DFT results

Crystal & Space group & System & Method & Remark & Result & experimental value \\
\hline
NbMn$_{2}$Ga & Fm$\bar{3}$m, no. 225 & using the MoMn$_{2}$Ga cell parameters & WC & - & calculated energy band gap 0.00 eV & - \\
Cs$_{2}$TlCrF$_{6}$ & Fm$\bar{3}$m, no. 225 & - & HSE06 & - & K$_{0}$ 35 GPa & - \\
MnCoLi$_{2}$ & P4/mmm, no. 123 & - & PBEsol+SOC & - & DOS near E$_{F}$ (about ±0.2 eV) 0.668 states/eV per atom; largest on-site spin moment 3.019 μ_B; maximum absolute site-resolved orbital moment m$_{orb}$ 0.034 μ_B & - \\
cadmium metaborate (CdB$_{2}$O$_{4}$) & I4/m, no. 87 & - & PBEsol & - & volume per atom 10.3 Å^3/atom & - \\
GaAl$_{5}$SbAs$_{5}$ & Pmm2, no. 25 & - & PBEsol & - & volume per atom 23.9 Å^3/atom & - \\
Ag$_{7}$Pt$_{2}$ & I4/mmm, no. 139 & - & r2SCAN & doubtful & DOS near E$_{F}$ (about ±0.2 eV) 0.331 states/eV per atom & - \\
Cu3PSe4 & Pmn21 & -2% biaxial strain in the (001) plane & PET-OMat-S (machine-learned potential) & - & volume per atom 20.4 Å^3/atom & unstrained Cu3PSe4 (Pmn21): volume 20.45 Å³/atom (diffraction) \\
PdZn & Pmmn, no. 59 & - & r2SCAN & - & mass density 9.965 g/cc; mean nearest-neighbour distance 2.600 Å; a 2.820 Å; unit-cell edge length b 3.825 Å; cell length c 5.309 Å; mean bond length between the Zn site and its 12 nearest neighbours 2.725 Å & - \\
Pb$_{2}$Zn$_{2}$SeTe$_{3}$ & P$\bar{4}$m2, no. 115 & - & PBEsol & - & volume per atom 33.6 Å^3/atom & - \\
La4SbAs2Te & P2/m & - & r2SCAN & - & DOS near E$_{F}$ (about ±0.2 eV) 0.313 states/eV per atom; G$_{H}$ 37.18 GPa; isotropic Young's modulus in the Voigt–Reuss–Hill (VRH) scheme 93.26 GPa; polycrystalline Poisson's ratio ν (Hill average) 0.254; longitudinal sound velocity v$_{l}$ (polycrystalline) 4.278 km s⁻¹; transverse sound velocity v$_{t}$ of the polycrystalline aggregate 2.455 km s⁻¹ & - \\
MgYCu$_{2}$ & Fm$\bar{3}$m, no. 225 & - & HISS & - & calculated energy band gap 0.00 eV & - \\
NbMo & Cmmm, no. 65 & - & TPSS & - & DOS near E$_{F}$ (about ±0.2 eV) 0.630 states/eV per atom; Fermi velocity averaged over the Fermi surface 7.484 10⁵ m/s & - \\
MgMnCoPt & P$\bar{4}$3m, no. 215 & - & r2SCAN & - & formation energy -0.35 eV per atom & - \\
C$_{7}$H$_{5}$Br$_{2}$NO$_{2}$ & P$\bar{1}$, no. 2 & uniaxially strained by -1% along [010] & rVV10 & - & m$_{h}$* (harmonic average over directions) 3.020 m0; E(ε) − E(0) 0.148 meV per atom; uniaxial stress (+ tensile, − compressive) -0.363 GPa & - \\
Ta$_{8}$Cd & I4/mmm, no. 139 & - & r2SCAN & - & DOS near E$_{F}$ (about ±0.2 eV) 0.829 states/eV per atom & - \\
Fe$_{3}$Pt$_{2}$ & P6$_{3}$/mmc, no. 194 & - & r2SCAN & - & calculated energy band gap 0.00 eV & - \\
magnesium acetylide (MgC$_{2}$) & P4$_{2}$/mnm, no. 136 & +0.75% equibiaxial strain in (110) & PBEsol & - & volume per atom 12.7 Å^3/atom & - \\
Ti$_{6}$Co$_{5}$Ir & Immm, no. 71 & uniaxially strained by +1% along [010] & PET-OMat-S (machine-learned potential) & - & volume per atom 13.7 Å^3/atom & - \\
Ta$_{6}$NbWC$_{4}$N$_{4}$ & Fmm2, no. 42 & uniaxially strained by -1% along [010] & HSE12 & - & calculated energy band gap 0.00 eV & - \\
In$_{2}$TeSe & P$\bar{6}$m2, no. 187 & - & r2SCAN+D3(BJ) & - & mass density 5.532 g/cc; mean nearest-neighbour distance 2.738 Å; a 4.177 Å; cell length c 17.33 Å; mean bond length between the In site and its 4 nearest neighbours 2.757 Å & - \\
Hg$_{2}$Zn$_{3}$Te$_{5}$ & I$\bar{4}$m2, no. 119 & -1.5% equibiaxial strain in (001) & Stillinger-Weber (force field) & - & E(ε) − E(0) 2.699 meV per atom; average in-plane stress (tensile positive) -0.923 GPa & - \\
Hf$_{6}$CuAuAl$_{4}$ & I4/mmm, no. 139 & - & r2SCAN & - & volume per atom 18.3 Å^3/atom & - \\
Sr$_{2}$Os$_{4}$GeP$_{3}$ & Amm2, no. 38 & external pressure of 12 GPa & N12 & - & DOS near E$_{F}$ (about ±0.2 eV) 0.361 states/eV per atom & - \\
PtNi$_{15}$ & P$\bar{6}$m2, no. 187 & - & LDA & doubtful: it includes the strain energy of another functional's geometry & formation energy 0.04 eV per atom & - \\
β-brass (CuZn) & Pm-3m & -0.75% biaxial strain in the (111) plane & PBEsol & - & a 2.904 Å; mass density 8.747 g/cc; mean nearest-neighbour distance 2.508 Å; smallest first-neighbour distance of copper 2.508 Å; longest Cu bond length in the first coordination shell 2.535 Å; ε$_{zz}$ (z normal to the (111) plane) 0.497 % & unstrained CuZn (CsCl type, Pm-3m): a = 2.945 Å; unstrained CuZn (zhanghengite, Pm-3m): density 8.32 g/cm³ (calculated from X-ray cell) \\
Ti$_{2}$ZrSe$_{2}$Te$_{4}$ & P3m1, no. 156 & +0.8% equibiaxial strain in (0001) & r2SCAN+rVV10 & - & a 3.753 Å; cell length c 20.70 Å; mass density 5.624 g/cc; mean nearest-neighbour distance 2.773 Å; smallest first-neighbour distance of titanium 2.649 Å; longest Ti bond length in the first coordination shell 2.794 Å & - \\
germanium diselenide (GeSe$_{2}$) & P6$_{3}$/mmc, no. 194 & - & MS2 & - & DOS near E$_{F}$ (about ±0.2 eV) 0.450 states/eV per atom & - \\
SrCoSb & P6$_{3}$/mmc, no. 194 & - & r2SCAN & doubtful: the run may have ended in a false, metastable or unconverged electronic or spin state; without LO-TO splitting & highest-frequency Γ mode without LO–TO splitting 242 1/cm & - \\
ZrFeNi6 & P4/mmm & - & AM05 & - & DOS near E$_{F}$ (about ±0.2 eV) 0.542 states/eV per atom; spin polarization ratio near the Fermi energy -30.56 %; largest on-site spin moment 2.999 μ_B & - \\
K$_{2}$Mg$_{2}$SbBi & I$\bar{4}$m2, no. 119 & - & MACE-MPA-0 (machine-learned potential) & - & G$_{H}$ 12.73 GPa; isotropic Young's modulus in the Voigt–Reuss–Hill (VRH) scheme 31.95 GPa; maximum phonon frequency at Γ (simulation cell) 232.2 1/cm; ΔE relative to the P4mm configuration 1.665 meV per atom; polycrystalline Poisson's ratio ν (Hill average) 0.255; longitudinal sound velocity v$_{l}$ (polycrystalline) 3.208 km s⁻¹ & - \\
SrMg$_{2}$Sb$_{2}$O$_{8}$ & R$\bar{3}$, no. 148 & +0.75% equibiaxial strain in (0001) & HSE06 & - & ε$_{zz}$ (z normal to the (0001) plane) -0.866 % & - \\
C$_{6}$H$_{9}$FO$_{4}$ & P2$_{1}$2$_{1}$2$_{1}$, no. 19 & external pressure of 4 GPa & revM06 & - & calculated energy band gap 7.97 eV & - \\